First-principles data

Within r2SCAN meta-GGA, La10Ge3P3 (P-62m) is found to have a computed band gap of 0.00 eV.
Within r²SCAN+U, CsTl2PuI6 (R3) is found to have a computed band gap of 1.55 eV.
Within HSE06 hybrid DFT, LaVN3 (P1) is found to have a computed band gap of 2.04 eV.
GdY2Rh2PdTl3 (Amm2) was studied in r2SCAN meta-GGA, where its computed band gap equals 0.00 eV.
Y4N2Te3 (C2/m) was studied in HSE06 hybrid DFT, where its computed band gap equals 1.12 eV.
Mo2N (I41/amd) was studied in HSE06 hybrid DFT, where its computed band gap equals 0.00 eV. Measurements on Mo2N (phase not stated) find a band gap of 0 eV (a metal, no gap).
Rb2SnCl6 (Fm-3m) was studied in GW (G0W0 from r²SCAN), where its computed band gap equals 5.37 eV. Experiment gives Rb2SnCl6 (Fm-3m) an optical gap of 4.42 eV (powder, diffuse reflectance).
Within HSE06 hybrid DFT, C4H12Cl9NW3 (P-3m1) is found to have a computed band gap of 1.53 eV.
Within HSE06 hybrid DFT, Fr2NaIrF6 (Fm-3m) is found to have a computed band gap of 4.42 eV.
Within HSE06 hybrid DFT, TlZnPO4 (P21) is found to have a computed band gap of 5.09 eV.
KEu2Cd2Sb3 (Pnma) was studied in r²SCAN+rVV10, where its computed band gap equals 0.00 eV.
Ti11O14 (P-1) was studied in HSE06 hybrid DFT, where its computed band gap equals 0.85 eV.
RhF3 (R-3c) was studied in GW (G0W0 from r²SCAN), where its computed band gap equals 2.89 eV.
Within HSE06 hybrid DFT, C6H10N4O4 (P-1) is found to have a computed band gap of 3.07 eV.
Within HSE06 hybrid DFT, K2AgVCl6 (C2/m) is found to have a computed band gap of 2.63 eV.
Within HSE06 hybrid DFT, C6H6CdN8O4 (C2/c) is found to have a computed band gap of 5.77 eV.